## AgZn [P4/mmm], started as Cmmm
rSCAN results
D(E) averaged from about 0.2 eV below to about 0.2 eV above E$_{F}$: 0.232 states/eV per atom

## Cd$_{2}$SSe [Cm]
PET-OMAD-S (machine-learned potential) results
volume per atom: 26.4 Å^3/atom

## chalcopyrite copper indium diselenide, biaxial ε$_{∥}$ = +1%, (001) plane
PET-OMat-S (machine-learned potential) results
E(ε) − E(0): 0.829 meV/atom
avg. in-plane stress (+ = tension): 0.521 GPa

## CdMnSeTe [Cm], -0.75% uniaxial deformation along [100]
GGA-PBEsol results
calculated energy band gap: 0.41 eV

## LiBiBr$_{4}$, two-dimensional crystal
GGA-PBE results
electron band mass: 0.43 m0

## ScInN2 [R-3m], -2.25% uniaxial strain along [0001]
r²SCAN results
average high-frequency dielectric constant: 8.054

## La3TiAl2O9 [P4/mmm], -2% uniaxial strain along [110]
GGA-PBE results
average transverse strain: 0.549 %

## InBP2 [P-3m1]
PBEsol+SOC results
D(E) averaged from about 0.2 eV below to about 0.2 eV above E$_{F}$: 0.360 states/eV per atom

## KLi$_{6}$Sc [R$\bar{3}$m]
GGA-PBE results
D(E) averaged from about 0.2 eV below to about 0.2 eV above E$_{F}$: 0.939 states/eV per atom

## HfZn [Pm$\bar{3}$m]
PET-OMat-S (machine-learned potential) results
bulk modulus B$_{0}$: 114 GPa

## In$_{4}$PAs$_{3}$ [R3m]
GFN1-xTB (tight binding) results
lowest ω$_{opt}$(Γ) (< 0 if imaginary): 10.86 cm^-1

## B2 LaHg, biaxial ε$_{∥}$ = +3%, (001) plane
GGA-PBEsol results
remark: doubtful
E(ε) − E(0): 4.892 meV/atom

## RbLiTa2O6 [Fm-3m], at 2.5 GPa
GGA-PBEsol results
polycrystalline Poisson's ratio ν (Hill average): 0.257
longitudinal wave speed c$_{L}$ in a polycrystal: 7.238 km s⁻¹
polycrystalline shear wave velocity: 4.139 km s⁻¹
Debye temperature from elastic constants: 590.3 K

## Ga2Al2N3As [Pm], -2% uniaxial strain along [100]
GGA-PBEsol results
unit-cell parameter a: 5.368 Å
unit-cell edge length b: 3.356 Å
cell parameter along the c axis: 5.871 Å
density ρ: 4.873 g/cc
⟨d$_{NN}$⟩: 1.968 Å
shortest Al–neighbor distance in the first coordination shell: 1.841 Å

## Co$_{2}$Ti$_{2}$O$_{7}$ [Fdd2]
r²SCAN results
magnetization M: 0.00 μ_B/atom

## Ba$_{2}$ZrTiO$_{6}$ [P4mm]
GGA-PBEsol results
lowest ω$_{opt}$(Γ) (< 0 if imaginary): 86.71 cm^-1

## chalcopyrite copper gallium diselenide, biaxial ε$_{∥}$ = -1.6%, (001) plane
SevenNet-0 (machine-learned potential) results
volume per atom: 22.4 Å^3/atom
experiment: unstrained CuGaSe2 (I-42d): volume = 21.76 Å³/atom (293 K, diffraction)

## ZrVC$_{2}$ [C2/m], -0.8% uniaxial deformation along [100]
r²SCAN results
unit-cell parameter a: 10.33 Å
unit-cell edge length b: 3.158 Å
cell parameter along the c axis: 5.456 Å
density ρ: 6.290 g/cc
⟨d$_{NN}$⟩: 2.171 Å
shortest C–neighbor distance in the first coordination shell: 2.127 Å

## yttrium oxide [P2$_{1}$/m]
PBE0@PBE results
calculated minimum direct band gap: 5.311 eV
experiment: Y2O3 (Ia-3): band gap = 5.6 eV (approximate value)

## MnGeTe$_{2}$ [Pmmm]
GGA-PBE results
highest spin moment of any atom: 4.406 Bohr magnetons

## wurtzite zinc sulfide [P6$_{3}$mc]
Stillinger-Weber (force field) results
volume per atom: 19.7 Å^3/atom
experiment: volume = 19.81 Å³/atom (diffraction)

## ZrTaSiGe [Pmm2]
LDA results
D(E) averaged from about 0.2 eV below to about 0.2 eV above E$_{F}$: 0.457 states/eV per atom

## cubic boron arsenide
HSE06@PBE results
calculated minimum direct band gap: 4.062 eV
experiment: smallest direct gap = 4.12 eV (298 K, ellipsometry)

## HfTi$_{2}$SiO$_{8}$ [C2/m], biaxial ε$_{∥}$ = -1%, (001) plane
GGA-PBE results
calculated energy band gap: 1.81 eV